alpha-NiS (P6₃/mmc) by r2SCAN meta-GGA => volume 13.2 Å³ per atom; vs expt.: volume 13.71 Å³/atom (300 K, diffraction)
ordered Hf₀.₅Zr₀.₅C (P4/nmm) by DFT (PBE) => volume 12.8 Å³ per atom
CaO, pressure: 15 GPa by DFT (PBEsol) => volume 12.2 Å³ per atom; vs expt.: CaO (Fm-3m) at ambient pressure: volume 13.92 Å³/atom (298 K, diffraction)
NbMo (Cmme) by PET-MAD-S 1.6 (machine-learned potential) => volume 16.9 Å³ per atom
CsI (Fm-3m) by LAK => volume 58.4 Å³ per atom; vs expt.: CsI (Pm-3m): volume 47.62 Å³/atom (diffraction)
B2 RuAl (Pm3̄m), pressure: 10 GPa by r2SCAN meta-GGA => volume 12.7 Å³ per atom; vs expt.: RuAl (Pm-3m) at ambient pressure: volume 13.39 Å³/atom (diffraction)
Rb₂PtC₂ (P3̄m1) by DFT (PBEsol) => volume 25.7 Å³ per atom; vs expt.: volume 26.08 Å³/atom (diffraction)
lonsdaleite Si, uniaxially strained by +1.6% along [112̄0] by GFN1-xTB (tight binding) => volume 22.2 Å³ per atom; vs expt.: unstrained Si (Fd-3m): volume 20.02 Å³/atom (298 K, diffraction)